DFT results

monoclinic HfMo2N3 (space group C2/m), -0.8% uniaxial strain along [010]
functional: r2SCAN meta-GGA
lattice constant a: 12.50 Å
lattice constant b: 2.932 Å
lattice constant c: 7.646 Å
density: 10.80 g/cm³
mean distance to the nearest neighbour: 2.187 Å
shortest distance from Hf to its first shell of neighbours: 2.186 Å

tetragonal RbLiPb2Cl6 (space group P4/mmm)
functional: DFT-LDA
lattice constant a: 5.486 Å
lattice constant c: 11.00 Å
density: 3.608 g/cm³
mean distance to the nearest neighbour: 2.967 Å

goethite (HFeO2) (space group Pnma), +0.5% uniaxial strain along [100]
functional: DFT (PBE)
lattice constant a: 10.07 Å
lattice constant b: 3.016 Å
lattice constant c: 4.654 Å
density: 4.173 g/cm³
mean distance to the nearest neighbour: 1.435 Å
shortest distance from Fe to its first shell of neighbours: 1.884 Å
measured: HFeO2 (Pnma): a = 9.956, b = 3.021, c = 4.608 Å (295 K, on the paper's own axes); unstrained HFeO2 (α (goethite), Pnma): density = 4.269 g/cm³ (298 K, X-ray density)

hexagonal TaNbS2Te2 (space group P-6m2)
functional: PBE+D3(BJ)
lattice constant a: 3.444 Å
lattice constant c: 12.27 Å
density: 7.811 g/cm³
mean distance to the nearest neighbour: 2.631 Å
shortest distance from Te to its first shell of neighbours: 2.769 Å
longest distance from Te to its first shell of neighbours: 2.769 Å